DFT results

We ran PET-OMAD-S (machine-learned potential) on trigonal ordered Cd₀.₅Zn₀.₅S (P3m1) (-3% biaxial strain in the (11-20) plane, other dimensions held) (remark: without LO-TO splitting) and found that its maximum zone-center phonon frequency (no LO-TO splitting) is 355 cm-1.

We ran MACE-MPA-0 (machine-learned potential) on monoclinic ordered PtGe₀.₁₂₅Si₀.₈₇₅ (Cm) (remark: without LO-TO splitting) and found that its maximum zone-center phonon frequency (no LO-TO splitting) is 371 cm-1.

We ran PET-OMat-S (machine-learned potential) on CoRu3Si8 (Pm-3m) (remark: without LO-TO splitting) and found that its maximum zone-center phonon frequency (no LO-TO splitting) is 347 cm-1.

We ran LDA on a sheet of ZrS2 (+1.5% uniaxial strain along a shortest lattice vector, other dimensions held) (remark: without LO-TO splitting) and found that its maximum zone-center phonon frequency (no LO-TO splitting) is 340 cm-1.

We ran GGA-PBEsol on gallium-I (+2% uniaxial strain along [010]) (remark: without LO-TO splitting) and found that its maximum zone-center phonon frequency (no LO-TO splitting) is 236 cm-1. In experiments on unstrained Ga (Cmce), the highest zone-centre phonon is 246 cm⁻¹ (Raman scattering).

We ran MACE-MPA-0 (machine-learned potential) on cubic ordered K₀.₅Rb₀.₅Au (Fm3̄m) (-2.4% biaxial strain in the (001) plane) (remark: without LO-TO splitting) and found that its maximum zone-center phonon frequency (no LO-TO splitting) is 102 cm-1.

When hexagonal gallium(II) sulfide (P6̄m2) is calculated with PBE+D3(BJ) (remark: without LO-TO splitting), the maximum zone-center phonon frequency (no LO-TO splitting) is 368 cm-1. Measurements on GaS (β, P63/mmc) find a highest zone-centre phonon of 359.9 cm⁻¹ (298 K, A1g mode, Raman).

We ran GGA-PBEsol on B2 PdAl (-0.8% uniaxial strain along [110]) (remark: without LO-TO splitting) and found that its maximum zone-center phonon frequency (no LO-TO splitting) is 244 cm-1.